Simulation summary

Task: estimate the DFT (PBEsol) result for CuAlS2 [P42/m, no. 84].
Answer: total (electronic + ionic) dielectric constant 6.2
Measurements on CuAlS2 (I-42d) find a static permittivity of 7.78 (average over crystal directions).